DFT results

formula  symmetry  method  remark  result  measured
Ba2MgC6O6N6  R-3  HSE06  -  calculated smallest valence-to-conduction band separation at the same k-point 5.69 eV  -
In2O3  Pbcn  HSE06  -  calculated smallest valence-to-conduction band separation at the same k-point 2.54 eV  In2O3 (cubic bixbyite, Ia-3): band gap = 2.7 eV (single crystal, photoemission)
Cs3AuPb4  Pmmn  HSE06  -  calculated smallest valence-to-conduction band separation at the same k-point 1.18 eV; bandgap calculated with spin–orbit coupling (SOC) 0.89 eV  -
CsC2NS2O4F6  C2/c  HSE06+D3  -  calculated smallest valence-to-conduction band separation at the same k-point 8.02 eV; density ρ 2.59 g cm⁻³; energy relative to competing phases 226 meV/atom  -
Gd3ScO6  Ia-3  HSE06  -  calculated smallest valence-to-conduction band separation at the same k-point 4.93 eV; density ρ 6.91 g cm⁻³; energy relative to competing phases 44 meV/atom  -
BaSn3S4  Pm  HSE06  -  calculated smallest valence-to-conduction band separation at the same k-point 1.28 eV  -
yttrium oxytungstate  P42/mnm  HSE06  -  calculated smallest valence-to-conduction band separation at the same k-point 4.11 eV  -
mercuric sulfate  F-43m  HSE06  -  calculated smallest valence-to-conduction band separation at the same k-point 3.83 eV  -
Mg2SeS  R-3m  HSE06  -  calculated smallest valence-to-conduction band separation at the same k-point 3.71 eV; bandgap calculated with spin–orbit coupling (SOC) 2.75 eV  -
SrCaF4  I41/amd  HSE06  -  calculated smallest valence-to-conduction band separation at the same k-point 9.17 eV  -
high-temperature clinoenstatite (magnesium metasilicate)  -  HSE06  -  calculated smallest valence-to-conduction band separation at the same k-point 6.78 eV  MgSiO3 (enstatite, Pbca): band gap = 8.8 eV (300 K, normal-incidence specular reflectance)
barium magnesium fluoride  Cmcm  HSE06  -  calculated smallest valence-to-conduction band separation at the same k-point 9.54 eV  BaMgF4 (Cmc21): optical gap = 9.5 eV (absorption onset from transmission and excitation spectra)
NiAsO3  P-31m  HSE06  -  calculated smallest valence-to-conduction band separation at the same k-point 4.07 eV; density ρ 4.81 g cm⁻³; energy relative to competing phases 78 meV/atom  -
B3 magnesium selenide  -  HSE06  -  calculated smallest valence-to-conduction band separation at the same k-point 3.67 eV  band gap = 4.0 eV (zincblende)
CaZnF4  I41/a  HSE06  -  calculated smallest valence-to-conduction band separation at the same k-point 7.76 eV  -
orthorhombic dicalcium silicide  Pnma  HSE06  -  calculated smallest valence-to-conduction band separation at the same k-point 0.71 eV  band gap = 0.9 eV (298 K)
CsAsTeO6  P312  HSE06  -  calculated smallest valence-to-conduction band separation at the same k-point 5.08 eV  -
HoMoB4  Pbam  HSE06  4f levels left out  calculated smallest valence-to-conduction band separation at the same k-point 0.63 eV  -
CsCdAs  P4/nmm  HSE06  -  calculated smallest valence-to-conduction band separation at the same k-point 0.89 eV  -
rubidium thulium double tungstate  P-3m1  HSE06  4f levels left out  calculated smallest valence-to-conduction band separation at the same k-point 6.38 eV  -
Ho(TeO3)Cl  Pnma  HSE06  4f levels left out  calculated smallest valence-to-conduction band separation at the same k-point 5.21 eV  -
Cd2ZnSe3  Cmc21  HSE06+D3  -  calculated smallest valence-to-conduction band separation at the same k-point 1.88 eV; bandgap calculated with spin–orbit coupling (SOC) 1.75 eV; density ρ 5.67 g cm⁻³; energy relative to competing phases 4 meV/atom  Cd2ZnSe3 (alloy, P63mc): band gap = 1.99 eV (295 K, photoluminescence)
MgFeO(BO3)  Pnma  r²SCAN+U  -  calculated smallest valence-to-conduction band separation at the same k-point 2.42 eV  -
SrP2  Pna21  HSE06  -  calculated smallest valence-to-conduction band separation at the same k-point 1.83 eV  SrP2 (P21/c): smallest direct gap = 1.5 eV (UV-vis spectroscopy)